Simulation summary

compound & symmetry & system & theory & remark & result & lab value \\
\hline
trigonal W$_{2}$SeTe$_{3}$ & P3m1 & +1.2% uniaxial strain along [11-20] & DFT (r2SCAN) & - & theoretical band gap 0.76 eV & - \\
monoclinic Pb$_{2}$SSe & C2/m & - & revPBE & - & volume 29.6 Å³ per atom & - \\
trigonal HgCdS$_{2}$ & P3m1 & +1.5% biaxial strain in the (0001) plane, other dimensions held & DFT (PBEsol) & without LO-TO splitting & highest zone-center phonon frequency 278 cm⁻¹ & - \\
wurtzite ZnS & P63mc & +3% uniaxial strain along [1-100], other dimensions held & GLLB-SC & - & hole mass (harmonic mean over directions) 0.548 m_e & unstrained ZnS (P63mc): hole mass 1.4 m_e (along c, top) \\
rhombohedral Cs$_{2}$FI & R-3m & at 1.5 GPa & DFT (PBE) & without LO-TO splitting & highest zone-center phonon frequency 147 cm⁻¹ & - \\
tetragonal Cd$_{2}$Cu$_{3}$Co$_{3}$N$_{2}$ & P-4m2 & - & DFT (PBEsol) & - & net magnetic moment 0.19 μB per atom & - \\
tetragonal Ti$_{2}$Sr$_{2}$Sb$_{2}$OF$_{2}$ & I4/mmm & +0.5% biaxial strain in the (001) plane & DFT (PBE) & - & lattice constant a 4.132 Å; lattice constant c 21.18 Å; density 5.221 g/cm³; mean distance to the nearest neighbour 2.443 Å; shortest distance from F to its first shell of neighbours 2.502 Å; longest distance from F to its first shell of neighbours 2.502 Å & unstrained Ti2Sr2Sb2OF2 (I4/mmm): a = 4.109 Å \\
alpha-caustic soda & - & -1.5% uniaxial strain along [010] & DFT (PBE) & - & lattice constant a 3.440 Å; lattice constant c 3.423 Å; density 1.997 g/cm³; mean distance to the nearest neighbour 1.423 Å; shortest distance from Na to its first shell of neighbours 2.324 Å; longest distance from Na to its first shell of neighbours 2.449 Å & NaOH (alpha, orthorhombic, Cmcm): a = 3.404 Å (300 K, Cmcm setting, synchrotron powder X-ray diffraction, on the paper's own axes); unstrained NaOH (Cmcm): density 2.03 g/cm³ \\
monoclinic MoWO$_{6}$ & P2$_{1}$/m & - & rev-vdW-DF2 & - & mean electron effective mass 0.51 electron masses & - \\
tetragonal Ti$_{2}$CS$_{2}$ & I4/mmm & on the lattice of Hf2CS2 & DFT (PBE) & doubtful & density of states within about 0.2 eV of the Fermi level 0.377 states/eV per atom & - \\
monoclinic AlCuI$_{3}$Br & Cm & at 1.5 GPa & DFT-LDA & - & hole mass (harmonic mean over directions) 0.714 m_e & - \\
tetragonal PbSi$_{5}$N$_{8}$ & I-4 & - & GFN1-xTB (tight binding) & - & theoretical smallest direct gap 2.596 eV & - \\